triclinic C$_{7}$H$_{11}$NO$_{5}$ (P$\bar{1}$), -2% [010] uniaxial strain
functional: HSE06+D3(BJ)
remark: doubtful
harmonic mean of the directional hole effective masses: 6.342 m_e

stannite Cu$_{2}$CdSiTe$_{4}$ (I$\bar{4}$2m)
functional: TASK
harmonic mean of the directional hole effective masses: 0.258 m_e

monoclinic NiWO$_{4}$ (P2/c)
functional: GGA-PBEsol
remark: doubtful
harmonic mean of the directional hole effective masses: 1.592 m_e

monoclinic Cs$_{2}$Se$_{5}$ (C2/m)
functional: LDA
harmonic mean of the directional hole effective masses: 0.460 m_e

tetragonal Mg$_{2}$HgZnS$_{4}$ (I$\bar{4}$2m), [100]–[001] shear strain: +2.25%
functional: vdW-DF-cx
harmonic mean of the directional hole effective masses: 0.492 m_e

Cs4SrCaMg2Bi4 (P1)
functional: GGA-PBEsol
remark: doubtful
harmonic mean of the directional hole effective masses: 1.870 m_e

orthorhombic As$_{2}$S$_{3}$ (Pnma), at the lattice parameters of As$_{2}$Se$_{3}$
functional: LDA
harmonic mean of the directional hole effective masses: 1.373 m_e

hexagonal HgSnSeTe (P6$_{3}$mc)
functional: vdW-DF
harmonic mean of the directional hole effective masses: 0.326 m_e

C12H10Cl2HgN2O4 (P-1), at 1 GPa
functional: r2SCAN+D3(BJ)
remark: doubtful
harmonic mean of the directional hole effective masses: 1.873 m_e

triclinic C$_{6}$H$_{22}$Br$_{4}$N$_{2}$Sn (P$\bar{1}$), 1 GPa
functional: r2SCAN+D3(BJ)
harmonic mean of the directional hole effective masses: 2.526 m_e

monoclinic C$_{22}$H$_{12}$S$_{2}$ (P2$_{1}$)
functional: SCC-DFTB+LJ (tight binding)
harmonic mean of the directional hole effective masses: 3.490 m_e

hexagonal LuHI$_{2}$ (P6$_{3}$/mmc)
functional: rev-vdW-DF2+SOC
harmonic mean of the directional hole effective masses: 1.191 m_e

tetragonal AgZn$_{2}$AlTe$_{4}$ (I$\bar{4}$2m)
functional: r²SCAN
harmonic mean of the directional hole effective masses: 0.294 m_e
Hill shear modulus: 21.23 GPa
VRH Young's modulus: 55.62 GPa
elastic modulus C$_{11}$: 67.07 GPa
elastic modulus C$_{12}$: 38.66 GPa

perovskite MgGeO3 (Pnma)
functional: GGA-PBEsol
remark: doubtful
harmonic mean of the directional hole effective masses: 1.460 m_e

Ba2Sr2SiGe (P-4m2)
functional: vdW-DF-C09
remark: doubtful
harmonic mean of the directional hole effective masses: 0.508 m_e

wurtzite AlN (P63mc), +2.25% shear strain between [11-20] and [1-100]
functional: r²SCAN
harmonic mean of the directional hole effective masses: 0.706 m_e
strain energy E$_{s}$: 2.222 meV atom⁻¹
τ$_{shear}$: 3.038 GPa

triclinic C$_{14}$H$_{16}$N$_{2}$O$_{6}$ (P$\bar{1}$), 4 GPa
functional: rSCAN
remark: doubtful
harmonic mean of the directional hole effective masses: 2.428 m_e

tetragonal LuNbO$_{4}$ (I4$_{1}$/amd)
functional: r²SCAN
harmonic mean of the directional hole effective masses: 1.485 m_e
optical transition energy (median): 8.745 eV

tetragonal Rb$_{2}$SnH$_{5}$F (I4mm)
functional: LDA
harmonic mean of the directional hole effective masses: 0.764 m_e

chalcopyrite CuGaTe2 (I-42d), -1.5% uniaxial strain along [100]
functional: GGA-PBEsol
harmonic mean of the directional hole effective masses: 0.092 m_e
strain energy E$_{s}$: 0.902 meV atom⁻¹
uniaxial tensile stress (negative in compression): -0.685 GPa
experimental value: CuGaTe2 (I-42d): hole mass = 0.65 m_e (powder, doped, 300 K, density-of-states mass from measured Seebeck and Hall data)

tetragonal Ba$_{4}$CuAuSb$_{2}$ (P4/mmm), at the lattice parameters of Ba$_{4}$CuAuAs$_{2}$
functional: GGA-PBEsol
remark: doubtful: the gap is so narrow that the bands may be inverted
harmonic mean of the directional hole effective masses: 0.099 m_e

monoclinic CH$_{7}$P$_{7}$O$_{4}$ (Pc), -1% (100) biaxial strain
functional: r2SCAN+D3(BJ)
remark: doubtful
harmonic mean of the directional hole effective masses: 1.459 m_e

tetragonal K$_{2}$CdSiTe$_{4}$ (I$\bar{4}$2m)
functional: r²SCAN
remark: doubtful
harmonic mean of the directional hole effective masses: 0.710 m_e

Ba2WO5 (Pnma), +2.25% shear strain between [001] and [100]
functional: GGA-PBEsol
remark: doubtful
harmonic mean of the directional hole effective masses: 4.666 m_e